First-principles data

- La2CuO4 (Cmce): r²SCAN lattice constant a 5.312 angstrom, b 13.12 angstrom, c lattice constant 5.472 angstrom, theoretical density 7.059 g/cm³, mean nearest-neighbour distance 2.149 angstrom, shortest La–neighbor distance in the first coordination shell 2.328 angstrom [observed: a = 5.356 Å (X-ray powder diffraction, on the paper's own axes), density 7.03 g/cm³ (single crystal, annealed in N2)]
- Ti₃Mo₂C₂N₃ (R3m, No. 160), under 16 GPa pressure: r²SCAN lattice constant a 2.972 angstrom, c lattice constant 37.22 angstrom, theoretical density 7.025 g/cm³, mean nearest-neighbour distance 2.092 angstrom
- Ge₂N₂O (Cmc2₁, No. 36), under uniaxial strain of -1% in the [010] direction: PBEsol lattice constant a 9.365 angstrom, b 5.725 angstrom, c lattice constant 5.127 angstrom, theoretical density 4.573 g/cm³, mean nearest-neighbour distance 1.790 angstrom, shortest Ge–neighbor distance in the first coordination shell 1.766 angstrom [observed: Ge2N2O (Cmc21): a = 9.312, b = 5.755, c = 5.105 Å (diffraction, on the paper's own axes)]
- La₂FeCoO₆ (R-3, No. 148), under uniaxial strain of -1.5% in the [0001] direction: r²SCAN lattice constant a 5.514 angstrom, c lattice constant 12.99 angstrom, theoretical density 7.118 g/cm³, mean nearest-neighbour distance 2.031 angstrom, shortest La–neighbor distance in the first coordination shell 2.437 angstrom, longest La–neighbour distance in the first coordination sphere 2.726 angstrom
- ZnInPO (Pmc2₁, No. 26), under uniaxial strain of -1.5% in the [100] direction: r²SCAN lattice constant a 3.828 angstrom, b 6.245 angstrom, c lattice constant 5.926 angstrom, theoretical density 5.325 g/cm³, mean nearest-neighbour distance 2.154 angstrom, shortest P–neighbor distance in the first coordination shell 2.289 angstrom
- AuVSe₂ (R-3m, No. 166), under 15 GPa pressure: r²SCAN lattice constant a 3.144 angstrom, c lattice constant 23.80 angstrom, theoretical density 9.919 g/cm³, mean nearest-neighbour distance 2.396 angstrom, ⟨dNN⟩ (Se site, 4-fold coordination) 2.396 angstrom
- C12H4F4Cl2Se2 (P-1), -1.5% uniaxial strain along [010]: HSE06+D3 lattice constant a 6.101 angstrom, b 7.305 angstrom, c lattice constant 8.022 angstrom, theoretical density 2.227 g/cm³, mean nearest-neighbour distance 1.336 angstrom, shortest C–neighbor distance in the first coordination shell 1.082 angstrom
- CsRbMgCrH₆ (P3m1, No. 156), ferromagnetic: r²SCAN lattice constant a 6.228 angstrom, c lattice constant 5.015 angstrom, theoretical density 2.964 g/cm³, mean nearest-neighbour distance 2.059 angstrom
- Au₂InGa₂ (P6₃/mmc, No. 194), under uniaxial strain of +2% in the [0001] direction: r²SCAN lattice constant a 4.190 angstrom, c lattice constant 13.35 angstrom, theoretical density 10.61 g/cm³, mean nearest-neighbour distance 2.670 angstrom, shortest Au–neighbor distance in the first coordination shell 2.626 angstrom, longest Au–neighbour distance in the first coordination sphere 3.001 angstrom [observed: unstrained Au2InGa2 (P63/mmc): a = 4.21, c = 12.986 Å (single crystal, 293 K, single-crystal X-ray diffraction)]
- HfTeSe₄ (C2/m, No. 12): r²SCAN+D3(BJ) lattice constant a 13.98 angstrom, b 3.827 angstrom, c lattice constant 6.784 angstrom, theoretical density 6.474 g/cm³, mean nearest-neighbour distance 2.696 angstrom, lattice angle β of the conventional cell 118.5 °
- Hf₂PtSe₃Te₃ (Cm, No. 8): HSE06+D3 lattice constant a 14.64 angstrom, b 3.849 angstrom, c lattice constant 8.909 angstrom, theoretical density 8.137 g/cm³, mean nearest-neighbour distance 2.634 angstrom, lattice angle β of the conventional cell 107.7 °
- K₂Li₄SbAs (Pmm2, No. 25), +1.5% (001) biaxial strain: r²SCAN lattice constant a 4.663 angstrom, b 7.000 angstrom, c lattice constant 6.325 angstrom, theoretical density 2.434 g/cm³, mean nearest-neighbour distance 2.804 angstrom, shortest K–neighbor distance in the first coordination shell 3.357 angstrom
- Hf₂PtS₂Se₄ (Cm, No. 8), under uniaxial strain of +2% in the [001] direction: r²SCAN+D3(BJ) lattice constant a 13.73 angstrom, b 3.675 angstrom, c lattice constant 8.784 angstrom, theoretical density 7.346 g/cm³, mean nearest-neighbour distance 2.514 angstrom, shortest Se–neighbor distance in the first coordination shell 2.517 angstrom
- Pd₂AgSn (P4/mmm, No. 123): r²SCAN lattice constant a 3.999 angstrom, c lattice constant 8.444 angstrom, theoretical density 10.81 g/cm³, mean nearest-neighbour distance 2.802 angstrom
- HfTiCr4 (Pmma), -3% uniaxial strain along [100]: r²SCAN lattice constant a 4.765 angstrom, b 4.942 angstrom, c lattice constant 7.036 angstrom, theoretical density 8.706 g/cm³, mean nearest-neighbour distance 2.547 angstrom, shortest Hf–neighbor distance in the first coordination shell 2.835 angstrom
- Pt₂AuSn₄ (R-3m, No. 166): r²SCAN lattice constant a 4.401 angstrom, c lattice constant 27.67 angstrom, theoretical density 11.40 g/cm³, mean nearest-neighbour distance 2.753 angstrom, shortest Sn–neighbor distance in the first coordination shell 2.699 angstrom, longest Sn–neighbour distance in the first coordination sphere 2.932 angstrom
- Pb₄CdTe₅ (C2/m, No. 12), under 4.5 GPa pressure: HSE06 lattice constant a 14.63 angstrom, b 4.424 angstrom, c lattice constant 10.80 angstrom, theoretical density 8.601 g/cm³, mean nearest-neighbour distance 3.075 angstrom, shortest Cd–neighbor distance in the first coordination shell 2.994 angstrom
- Ni₃Cd (I4/mmm, No. 139), ferromagnetic: PBEsol lattice constant a 3.680 angstrom, c lattice constant 14.61 angstrom, theoretical density 9.682 g/cm³, mean nearest-neighbour distance 2.590 angstrom
- HfTiNi2Cu2In2 (P-4m2), P-4m2 order with 100% unlike pairs: r²SCAN lattice constant a 4.389 angstrom, c lattice constant 6.213 angstrom, theoretical density 9.719 g/cm³, mean nearest-neighbour distance 2.671 angstrom
- ZrGeO4 (P4/nbm): HSE06 lattice constant a 5.119 angstrom, c lattice constant 4.691 angstrom, theoretical density 6.157 g/cm³, mean nearest-neighbour distance 1.849 angstrom, shortest Zr–neighbor distance in the first coordination shell 2.203 angstrom, longest Zr–neighbour distance in the first coordination sphere 2.203 angstrom
- BaPtSi₃ (I4mm, No. 107), -4.5% (001) biaxial strain: r²SCAN lattice constant a 4.223 angstrom, c lattice constant 10.46 angstrom, theoretical density 7.419 g/cm³, mean nearest-neighbour distance 2.592 angstrom, shortest Pt–neighbor distance in the first coordination shell 2.412 angstrom, longest Pt–neighbour distance in the first coordination sphere 2.649 angstrom [observed: unstrained BaPtSi3 (I4mm): a = 4.408, c = 10.017 Å (single crystal, single-crystal X-ray diffraction)]
- CoPtCuAl₅ (P4mm, No. 99): r²SCAN lattice constant a 2.858 angstrom, c lattice constant 13.49 angstrom, theoretical density 6.816 g/cm³, mean nearest-neighbour distance 2.581 angstrom
- CoAl₂SO₈ (Cmmm, No. 65), +1.6% (001) biaxial strain: HSE06 lattice constant a 5.958 angstrom, b 6.330 angstrom, c lattice constant 5.446 angstrom, theoretical density 4.414 g/cm³, mean nearest-neighbour distance 1.722 angstrom, shortest Al–neighbor distance in the first coordination shell 1.812 angstrom
- Cu2SiSe3 (P21/c), -0.75% biaxial strain in the (001) plane: PBEsol lattice constant a 6.290 angstrom, b 6.374 angstrom, c lattice constant 13.43 angstrom, theoretical density 5.444 g/cm³, mean nearest-neighbour distance 2.326 angstrom, shortest Si–neighbor distance in the first coordination shell 2.256 angstrom [observed: unstrained Cu2SiSe3 (β, monoclinic, Cc): density 5.237 g/cm³ (X-ray density)]